At the r²SCAN level, Pb3SnTi2O9 in Cmmm, No. 65 (remark: doubtful) shows an electron effective mass of 1.30 m_e.
According to r²SCAN, orthorhombic La2TiO5 (+2% biaxial strain in the (010) plane) has a longest distance from Ti to its first shell of neighbours of 2.010 Å and a strain normal to the (010) plane of -1.637 %.
According to r²SCAN, Hf3Nb2Cr3N8 in Pm, No. 6 (remark: doubtful: it includes the strain energy of another functional's geometry) has a formation energy of -1.3 eV/atom.
According to PBE, B2 CoAl in Pm-3m (remark: without LO-TO splitting) has a highest zone-center phonon of 326 cm-1.
According to PET-OMat-S (machine-learned potential), TaP in P-6m2 (at 2.5 GPa) has a volume of 16 Å³/atom.
At the PBE level, cubic hafnium(IV) nitride (-1% biaxial strain in the (111) plane) shows a volume of 11 Å³/atom. When unstrained Hf3N4 (I-43d) is measured, the volume is 10.75 Å³/atom (diffraction).
At the PBEsol level, InGaP2 in P3m1 shows a volume of 23 Å³/atom.
According to r²SCAN, B1 lithium chloride has a volume of 17 Å³/atom. Experiment gives it a volume of 17.00 Å³/atom (diffraction).